Calculated properties

[r2SCAN] cubic N16SiTi15 (space group Im-3m): shear modulus = 202 GPa, Young's modulus = 494 GPa
[r2SCAN+rVV10] K3SiTe3 (space group C2/m): shear modulus = 11 GPa, Young's modulus = 26 GPa
[r2SCAN] rhombohedral N2ScZr (space group R-3m): mean surface energy of the equilibrium shape = 1.477 J/m², share of the equilibrium shape on its main form of face = 100 %, flatness of the equilibrium shape = 1, elongation of the equilibrium shape = 1, sphericity of the equilibrium shape = 0.81, formation energy of a 5 nm particle = -1.934 eV per atom
[r2SCAN] trigonal Ba24O72Pt3SnTi20 (space group P3m1): energy of formation = -3.16 eV/atom
[PBEsol] orthorhombic SbSc2Y (space group Cmcm): bulk modulus = 70 GPa
[PBE0] tetragonal Ag16Al8BiGa7Se32 (space group I-4): band gap by PBE0 = 2.11 eV
[r2SCAN] tetragonal Co5Mn4Zn (space group P4/mmm): density = 8.37 g/cm³, energy above competing phases = 97 meV/atom, cohesive energy = 3.87 eV/atom, states at Fermi level = 0.76 per eV per atom
[r2SCAN] monoclinic MgSi (space group P21/m), He in an interstitial position (He_i): binding energy of one added He atom = -1.59 eV, volume that one added He atom takes up = 8.5 Å³, change of the cell's net moment with one He atom added = 0.00 μB
[r2SCAN+rVV10] monoclinic B3O6Sb (space group C2), (20-1) slab: ionization energy = 7.82 eV
[HSE06] CoCr2Se4 (space group C2/m): theoretical least direct gap = 1.35 eV, theoretical band gap with spin-orbit coupling = 1.24 eV
[r2SCAN] HfCoGe (space group Pnma): density = 11.38 g/cm³, energy above competing phases = -74 meV/atom, cohesive energy = 5.64 eV/atom, states at Fermi level = 0.41 per eV per atom
[PBEsol] cubic Cr3NTa3 (space group Fd-3m): energy of formation = -0.51 eV/atom
[r2SCAN] rhombohedral B2O6PbSn (space group R-3): shear modulus = 50 GPa, Young's modulus = 133 GPa
[r2SCAN] AlCHf2 MAX phase (space group P63/mmc): theoretical band gap = 0.00 eV
[r2SCAN+rVV10] orthorhombic BaO4Sr (space group Cmmm): density = 5.28 g/cm³, energy above competing phases = 35 meV/atom, cohesive energy = 4.73 eV/atom
[PBEsol] orthorhombic Ba3LiMg (space group Pmc21): net moment = 0.00 μB/atom
[r2SCAN] rhombohedral Al2MgS2Se2 (space group R-3m): density = 3.09 g/cm³, energy above competing phases = -1 meV/atom, cohesive energy = 4.12 eV/atom
[PBEsol] Sc2Au (space group Pnma), (010) surface: surface energy = 1.51 J/m2
[r2SCAN] Sc3HfO6 (space group P21/m): net moment = 0.00 μB/atom
[r2SCAN] hexagonal LiPt (space group P-6m2): volume = 13.6 Å³/atom; vs measured: volume 13.62 Å³/atom (diffraction)
[r2SCAN] LaFeAl4 (space group Pmma): net moment = 0.00 μB/atom
[r2SCAN] trigonal In2N2NbTi3 (space group P3m1): shear modulus = 87 GPa, Young's modulus = 220 GPa
[r2SCAN] CaTiF5 (space group C2/c): density = 2.92 g/cm³, energy above competing phases = 2 meV/atom, cohesive energy = 5.50 eV/atom
[r2SCANh] orthorhombic O16RuTi7 (space group Immm): energy of formation = -3.07 eV/atom
[r2SCAN+rVV10] triclinic Pd13Sn2 (space group P-1): elongation of the equilibrium shape = 1, flatness of the equilibrium shape = 1.008, mean surface energy of the equilibrium shape = 1.81 J/m², formation energy of a 5 nm particle = -0.083 eV per atom, sphericity of the equilibrium shape = 0.93
[r2SCAN+U] cubic MgMo2O4 (space group Fd-3m), gap: HSE06, wavelength: 589, thickness: 500: theoretical Kane energy of the transition across the least direct gap = 0.01 eV
[r2SCAN] orthorhombic AlInN2 (space group Pmc21): density-of-states mass of the electrons = 0.20 mₑ, density-of-states mass of the holes = 1.99 mₑ, electrons' least distance to the next band, among the states near their edge = 2.48 eV, electron mass in the lightest direction = 0.21 mₑ, electron mass in the heaviest direction = 0.22 mₑ, distance from the electrons' edge to the other spin's = 0.00 eV
[HSE06] orthorhombic Rb2TiO3 (rubidium metatitanate) (space group Cmce): energy of formation = -2.47 eV/atom
[the study of a defect (r2SCAN, against HSE06's band edges)] tetragonal GeS4Si (space group I-4), As-on-S substitution (As_S): defect's formation energy in mid-gap, under the growth that favours it = 1.38 eV
[r2SCAN] orthorhombic Lu7Ni2Te2 (space group Imm2) (remark: the magnetic order is undecided): largest atomic moment = 0.03 μB, magnetisation = 0.02 T, size of the spin polarisation at Fermi level = 6 %, lead of parallel spins over the best other order = 0.0 meV per magnetic atom
[rev-vdW-DF2] ZrNb2Te6 (space group C2/m): theoretical band gap = 0.00 eV
[revTPSS] cubic Ta3W5 (space group Im-3m), N in an interstitial position (N_i): binding energy of one added N atom = 0.44 eV, volume that one added N atom takes up = 7.4 Å³, change of the cell's net moment with one N atom added = 0.00 μB